Simulation summary

Compound; Symmetry; Case; Functional; Result; experimental value
CoCu2Pd2; P3m1; at 16 GPa; r2SCAN; "lattice constant a 3.897 Å; lattice constant c 4.949 Å; density 10.18 g/cm³; mean distance to the nearest neighbour 2.404 Å; mean distance from the Pd site to its 11 nearest neighbours 2.632 Å"; -
NaSi; P3m1; -; r2SCAN+D3(BJ); "lattice constant a 3.820 Å; lattice constant c 8.085 Å; density 1.660 g/cm³; mean distance to the nearest neighbour 2.660 Å"; -
CsAgPo; P4/nmm; -; r2SCAN; "lattice constant a 5.205 Å; lattice constant c 8.549 Å; density 6.449 g/cm³; mean distance to the nearest neighbour 3.298 Å; mean distance from Ag to its 4 nearest neighbours 3.037 Å"; -
alpha-V2O5; Pmmn; -; r2SCAN; "lattice constant a 3.541 Å; density 3.386 g/cm³; mean distance to the nearest neighbour 1.687 Å; longest distance from O to its first shell of neighbours 2.028 Å"; a = 3.564, b = 11.512, c = 4.368 Å (292 K, diffraction, on the paper's own axes), density 3.357 g/cm³
CdI2-type silicon disulfide; -; -; r2SCAN+D3(BJ); "lattice constant a 3.272 Å; lattice constant c 5.838 Å; density 2.828 g/cm³; mean distance to the nearest neighbour 2.299 Å; mean distance from Si to its 6 nearest neighbours 2.299 Å"; SiS2 (orthorhombic, Ibam): density 2.04 g/cm³
Al2PAs; P-4m2; (110) plane strained biaxially by -2%; r2SCAN; "lattice constant a 3.940 Å; lattice constant c 10.92 Å; density 3.135 g/cm³; mean distance to the nearest neighbour 2.390 Å; shortest distance from Al to its first shell of neighbours 2.369 Å; longest distance from Al to its first shell of neighbours 2.425 Å"; -
FeTaO4 (iron(III) tantalate); I-4m2; (001) plane strained biaxially by -1.2%; HSE06; "lattice constant a 5.383 Å; lattice constant b 5.384 Å; lattice constant c 10.13 Å; density 6.804 g/cm³; mean distance to the nearest neighbour 1.961 Å; shortest distance from Ta to its first shell of neighbours 1.945 Å"; -
GaAlBAs3; Imm2; -; HSE06; "lattice constant a 3.762 Å; lattice constant b 3.777 Å; lattice constant c 16.55 Å; density 4.692 g/cm³; mean distance to the nearest neighbour 2.300 Å"; -
PdAgAl2; P4/mmm; -; r2SCAN; "lattice constant a 3.056 Å; lattice constant c 6.473 Å; density 7.367 g/cm³; mean distance to the nearest neighbour 2.666 Å"; -
Be2CdZn3Te6; P3m1; -; r2SCAN; "lattice constant a 4.261 Å; lattice constant c 21.09 Å; density 5.470 g/cm³; mean distance to the nearest neighbour 2.572 Å; shortest distance from Zn to its first shell of neighbours 2.629 Å; longest distance from Zn to its first shell of neighbours 2.639 Å"; -
Nb2CN; Pmmn; -; r2SCAN; "lattice constant a 3.152 Å; lattice constant b 4.426 Å; lattice constant c 6.337 Å; density 7.959 g/cm³; mean distance to the nearest neighbour 2.187 Å"; -
LaAgTe; P4/nmm; -; r2SCAN; "lattice constant a 4.461 Å; lattice constant c 8.963 Å; density 6.971 g/cm³; mean distance to the nearest neighbour 3.215 Å; shortest distance from La to its first shell of neighbours 3.245 Å; longest distance from La to its first shell of neighbours 3.345 Å"; -
SnPtS3Se; Cm; uniaxial strain ε = +2% along [001]; r2SCAN+D3(BJ); "lattice constant a 13.05 Å; lattice constant b 3.623 Å; lattice constant c 6.412 Å; density 6.076 g/cm³; mean distance to the nearest neighbour 2.454 Å; shortest distance from Sn to its first shell of neighbours 2.560 Å"; -
BeZn2S3; P3m1; -; r2SCAN; "lattice constant a 3.691 Å; lattice constant c 9.077 Å; density 3.659 g/cm³; mean distance to the nearest neighbour 2.216 Å"; -
Cs2P2SO5; Imm2; (001) plane strained biaxially by -1%; r2SCAN; "lattice constant a 6.729 Å; lattice constant b 8.460 Å; lattice constant c 8.243 Å; density 3.113 g/cm³; mean distance to the nearest neighbour 1.938 Å; shortest distance from S to its first shell of neighbours 2.137 Å"; -
Al2BP2As; P3m1; +1% biaxial strain in the (0001) plane; r2SCAN; "lattice constant a 3.747 Å; lattice constant c 9.179 Å; density 2.999 g/cm³; mean distance to the nearest neighbour 2.198 Å; shortest distance from B to its first shell of neighbours 1.969 Å; longest distance from B to its first shell of neighbours 1.969 Å"; -
Ta5NbRh2; P-4m2; -; r2SCAN; "lattice constant a 5.149 Å; lattice constant c 5.121 Å; density 14.72 g/cm³; mean distance to the nearest neighbour 2.640 Å"; -
Ni2Te; Cmcm; (010) plane strained biaxially by +0.5%; r2SCAN+rVV10; "lattice constant a 3.618 Å; lattice constant b 15.72 Å; lattice constant c 3.658 Å; density 7.822 g/cm³; mean distance to the nearest neighbour 2.458 Å; shortest distance from Te to its first shell of neighbours 2.457 Å"; -
CaLaPt4; C2/m; -; r2SCAN; "lattice constant a 8.772 Å; lattice constant b 8.039 Å; lattice constant c 4.372 Å; density 11.91 g/cm³; mean distance to the nearest neighbour 2.757 Å; mean distance from Ca to its 12 nearest neighbours 3.226 Å"; -
zinc-blende SnGe; -; -; r2SCAN; "lattice constant a 6.127 Å; density 5.525 g/cm³; mean distance to the nearest neighbour 2.653 Å; shortest distance from Sn to its first shell of neighbours 2.653 Å; longest distance from Sn to its first shell of neighbours 2.653 Å"; -
SrAlInSnO6; R3; (11-20) plane strained biaxially by -2%; r2SCAN; "lattice constant a 5.247 Å; lattice constant c 17.36 Å; density 5.266 g/cm³; mean distance to the nearest neighbour 2.018 Å; shortest distance from In to its first shell of neighbours 2.077 Å; longest distance from In to its first shell of neighbours 2.313 Å"; -
Co2NiAl3; C2/m; -; PBEsol; "lattice constant a 8.348 Å; lattice constant b 3.795 Å; lattice constant c 4.914 Å; density 6.041 g/cm³; mean distance to the nearest neighbour 2.397 Å; β of the conventional cell 114.6 °"; -
La2GeMoO8; I-4; (001) plane strained biaxially by +2.4%; r2SCAN; "lattice constant a 5.419 Å; lattice constant c 11.44 Å; density 5.679 g/cm³; mean distance to the nearest neighbour 1.904 Å; shortest distance from Ge to its first shell of neighbours 1.792 Å; longest distance from Ge to its first shell of neighbours 1.792 Å"; -
MgZnO2; R-3m; uniaxial strain ε = +1.6% along [0001]; r2SCAN; "lattice constant a 2.986 Å; lattice constant c 29.82 Å; density 5.266 g/cm³; mean distance to the nearest neighbour 2.116 Å; shortest distance from Mg to its first shell of neighbours 2.099 Å; longest distance from Mg to its first shell of neighbours 2.115 Å"; -
Mg2Sn2PAs3; C2; -; r2SCAN; "lattice constant a 13.24 Å; lattice constant b 6.061 Å; lattice constant c 6.024 Å; density 4.171 g/cm³; mean distance to the nearest neighbour 2.568 Å; β of the conventional cell 116.8 °"; -
Ti3Si5C8; P3m1; -; r2SCAN; "lattice constant a 3.169 Å; lattice constant c 20.90 Å; density 3.473 g/cm³; mean distance to the nearest neighbour 1.912 Å"; -
Ca2MgY; P4mm; -; r2SCAN; "lattice constant a 3.814 Å; lattice constant c 9.611 Å; density 2.297 g/cm³; mean distance to the nearest neighbour 3.450 Å"; -
MnCo4Ga3; R-3m; (0001) plane strained biaxially by -2.4%; r2SCAN; "lattice constant a 3.938 Å; lattice constant c 20.12 Å; density 9.215 g/cm³; mean distance to the nearest neighbour 2.407 Å; shortest distance from Mn to its first shell of neighbours 2.432 Å; longest distance from Mn to its first shell of neighbours 2.533 Å"; -
TiTaGaC; P-3m1; -; r2SCAN; "lattice constant a 3.086 Å; lattice constant c 13.48 Å; density 9.279 g/cm³; mean distance to the nearest neighbour 2.306 Å; shortest distance from Ta to its first shell of neighbours 2.170 Å; longest distance from Ta to its first shell of neighbours 2.170 Å"; -
SrScIn; P4/nmm; -; r2SCAN; "lattice constant a 5.034 Å; lattice constant c 7.664 Å; density 4.230 g/cm³; mean distance to the nearest neighbour 3.116 Å; mean distance from In to its 4 nearest neighbours 2.968 Å"; -
ReNCl4 (rhenium nitride tetrachloride); I4; at p = 6 GPa; r2SCAN+rVV10; "lattice constant a 7.601 Å; lattice constant c 3.902 Å; density 5.038 g/cm³; mean distance to the nearest neighbour 2.072 Å; shortest distance from Re to its first shell of neighbours 1.671 Å; longest distance from Re to its first shell of neighbours 1.671 Å"; ReNCl4 (I4) at ambient pressure: a = 8.267, c = 4.051 Å (crystal structure determination)
K2BaSrI6; R3; (0001) plane strained biaxially by -1%; r2SCAN; "lattice constant a 8.663 Å; lattice constant c 23.22 Å; density 3.514 g/cm³; mean distance to the nearest neighbour 3.346 Å; shortest distance from Ba to its first shell of neighbours 3.419 Å; longest distance from Ba to its first shell of neighbours 3.478 Å"; -